crystal & symmetry & case & theory & remark & result & measured \\
\hline
MnCoSeTe & P3m1 & uniaxial strain ε = +0.5% along [0001] & PBEsol & - & lattice constant a 3.735 Å; lattice constant c 5.602 Å; density 7.861 g/cm³; mean distance to the nearest neighbour 2.515 Å; shortest distance from Co to its first shell of neighbours 2.464 Å; longest distance from Co to its first shell of neighbours 2.616 Å & - \\
CrSO4F & C2/c & - & PBE+U & - & magnetic moment 0.00 μB per atom & - \\
ordered Ge₀.₅Si₀.₅C & P-6m2 & under an applied pressure of 8 GPa & optB88-vdW & - & computed smallest direct gap 1.302 eV & - \\
SnCO₄ & P2 & - & r2SCAN & doubtful: it includes the strain energy of another functional's geometry & formation energy -1.29 eV per atom & - \\
cubic perovskite SrTiO₃ & - & - & AM05 & - & electron effective mass 0.53 electron masses & electron mass 1.5 mₑ (a cyclotron mass, at a low temperature, by quantum oscillations, on electron-doped single crystals) \\
TaAl₅ & R-3c & - & PBEsol & - & density 5.448 g/cm³; mean distance to the nearest neighbour 2.741 Å; lattice constant a 5.017 Å; lattice constant c 26.50 Å; mean distance from the Ta site to its 12 nearest neighbours 2.826 Å & - \\
Fe₄TeSeO₁₂ & Cmmm & - & r2SCAN & doubtful: it includes the strain energy of another functional's geometry & formation energy -1.11 eV per atom & - \\
SbIn₂Bi₃ & P-6m2 & - & PET-OMAD-S (machine-learned potential) & - & shear modulus (Hill average) 5.80 GPa; Young's modulus (Hill average) 16.64 GPa; elastic constant C11 41.48 GPa; elastic constant C12 40.28 GPa; elastic constant C13 42.70 GPa; elastic constant C33 70.39 GPa & - \\
Mo & Im-3m & - & PBE & - & volume 15.8 Å³ per atom & volume 15.57 Å³/atom (diffraction) \\
ordered InP₀.₅Sb₀.₅ & P-4m2 & - & MACE-MPA-0+D3(BJ) (machine-learned potential) & without LO-TO splitting & highest zone-center phonon 288 cm⁻¹ & - \\
Pb₂ZrSnO₆ & Fm-3m & in the unit cell of Ba₂ZrSnO₆ & HSE06@PBE & - & computed band gap 3.67 eV & - \\
InGa2N3 & P63mc & +3% uniaxial strain along [11-20] & HSE06@PBE & - & computed smallest direct gap 1.542 eV & - \\
InSb & Pmmn & - & PBE & - & lattice constant a 4.320 Å; lattice constant b 6.030 Å; lattice constant c 4.441 Å; density 6.791 g/cm³; mean distance to the nearest neighbour 3.053 Å; shortest distance from Sb to its first shell of neighbours 3.053 Å & InSb (zincblende, F-43m): density 5774 kg/m³ (300 K) \\
Sr₆Ru₂ZnO₁₂ & C2/m & biaxially strained by -1.2% in the (001) plane & PBEsol & - & energy relative to the unstrained cell 3.149 meV/atom; mean in-plane stress, positive in tension -2.967 GPa & - \\
Ti₄CN & I-4m2 & under biaxial strain of +1% in the (001) plane, other dimensions fixed & rev-vdW-DF2 & - & density of states within about 0.2 eV of the Fermi level 0.547 states/eV per atom & - \\
In5GaN6 & P3m1 & -3% uniaxial strain along [11-20] & PET-OMat-S (machine-learned potential) & - & volume 15.2 Å³ per atom & - \\
In₃Br₂I & P-6m2 & - & PBEsol & - & lowest optical phonon at the zone centre (negative if imaginary) 37.20 cm⁻¹ & - \\
ordered Ta₀.₅Nb₀.₅NiAl₂ & Cm & under an applied pressure of 2.5 GPa & PBEsol & - & density of states within about 0.2 eV of the Fermi level 0.752 states/eV per atom & - \\
hexagonal YAlO₃ & - & - & MACE-MPA-0+D3(BJ) (machine-learned potential) & - & volume 11.9 Å³ per atom & volume 12.34 Å³/atom (diffraction) \\
MoAs₂ & I4/mmm & - & LDA & - & formation energy -0.04 eV per atom & - \\
Cd₃SSe₂ & I4/mmm & - & PBEsol & - & density 6.765 g/cm³; mean distance to the nearest neighbour 2.735 Å; lattice constant a 3.937 Å; lattice constant c 16.70 Å; mean distance from the Cd site to its 6 nearest neighbours 2.784 Å & - \\
SrCaAl4Si4 & P2/m & -3% biaxial strain in the (001) plane, other dimensions held & RPBE & - & energy relative to the unstrained cell 21.92 meV/atom; mean in-plane stress, positive in tension -5.619 GPa & - \\
SrCaFe2O6 & P4/mmm & - & PBEsol & doubtful & density of states within about 0.2 eV of the Fermi level 0.216 states/eV per atom; spin polarisation near the Fermi level -30.12 % & - \\
rutile SnO₂ & P4₂/mnm & - & r2SCAN & - & lowest optical phonon at the zone centre (negative if imaginary) 119.4 cm⁻¹ & - \\